Computed values

Calculations on tetragonal Li$_{4}$Cu in I4/mmm with DFT (r2SCAN) yield an atomic volume of 16.9 Å^3/atom.
Calculations on tetragonal Cd$_{2}$SiS$_{4}$ in I-42m with r2SCAN+D3(BJ)-ATM yield an atomic volume of 24.3 Å^3/atom.
With HSEsol+SOC, we obtain for monoclinic Mg$_{3}$Zr$_{2}$TiN$_{6}$ in C2/m an atomic volume of 10.6 Å^3/atom.
With DFT (r2SCAN), we obtain for orthorhombic ordered Cs$_{2}$Cd$_{0.5}$Hg$_{0.5}$Br in Amm2 an atomic volume of 51.8 Å^3/atom.
Calculations on tetragonal Mg$_{4}$RhAu in P4/mmm with DFT (LDA) yield an atomic volume of 17.0 Å^3/atom.
With DFT (r2SCAN), we obtain for Ag2ZnGeTe4 in I-4 an atomic volume of 30.5 Å^3/atom.
Calculations on Sr2Cu2CdO2S2 in I4/mmm with DFT-PBEsol yield an atomic volume of 16.6 Å^3/atom.
With rVV10, we obtain for CsTlZrBr6 in R3 an atomic volume of 33.6 Å^3/atom.
Calculations on tetragonal TaNbCu3Al3 in P4mm (biaxially strained by -1.5% in the (001) plane) with r2SCAN+D3(BJ)-ATM yield an atomic volume of 14.3 Å^3/atom.
With hybrid DFT (HSE06), we obtain for tetragonal Tl$_{4}$H$_{3}$F in I4/mmm an atomic volume of 20.8 Å^3/atom.
With DFT (r2SCAN), we obtain for orthorhombic nickel trialuminide in Pmmm an atomic volume of 13.8 Å^3/atom.
With r2SCAN+rVV10, we obtain for monoclinic FePS in P2$_{1}$/c an atomic volume of 12.9 Å^3/atom.
Calculations on orthorhombic Ti$_{2}$PtNiSi$_{2}$ in Pmn2$_{1}$ with DFT-PBEsol yield an atomic volume of 13.7 Å^3/atom.
With DFT (r2SCAN), we obtain for B2 IrGa an atomic volume of 13.9 Å^3/atom. Measurements on it find a volume of 13.55 Å³/atom (diffraction).
Calculations on monoclinic Be$_{3}$ZnSeTe$_{3}$ in Pm (ε$_{biax}$ = +1% in the (100) plane) with PET-OMAD-S (machine-learned potential) yield an atomic volume of 22.5 Å^3/atom.
Calculations on orthorhombic yttrium orthoscandate in Imma (at 10 GPa) with SevenNet-0+D3(BJ) (machine-learned potential) yield an atomic volume of 11.9 Å^3/atom.
With DFT (r2SCAN), we obtain for rhombohedral Sc$_{2}$Co$_{3}$Ga in R-3m (-0.5% uniaxial deformation along [1-100]) an atomic volume of 13.8 Å^3/atom.
Calculations on orthorhombic Ti$_{2}$In in Cmcm (ε$_{biax}$ = -2.25% in the (001) plane) with HSEsol yield an atomic volume of 17.1 Å^3/atom.
Calculations on MgTe in F-43m (+2.4% uniaxial strain along [110]) with DFT (LDA) yield an atomic volume of 32.4 Å^3/atom. Measurements on unstrained MgTe (P63mc) find a volume of 33.00 Å³/atom (diffraction).
With r2SCAN+rVV10, we obtain for trigonal Ge$_{2}$As$_{2}$Te$_{5}$ in P-3m1 an atomic volume of 27.4 Å^3/atom.
Calculations on Ti3NbAl2 in P-3m1 with DFT-PBEsol yield an atomic volume of 16.2 Å^3/atom.
Calculations on BaSrCaSiCl2 in Imm2 with r2SCAN+SOC yield an atomic volume of 32.2 Å^3/atom.
Calculations on cubic TiOsTe in F-43m with PET-OMAD-S (machine-learned potential) yield an atomic volume of 19.1 Å^3/atom.
Calculations on Ag3PS4 in Pmn21 (+0.5% biaxial strain in the (001) plane) with CHGNet 0.3.0 (machine-learned potential) yield an atomic volume of 22.3 Å^3/atom. Experiment gives unstrained Ag3PS4 (Pmn21) a volume of 21.32 Å³/atom (diffraction).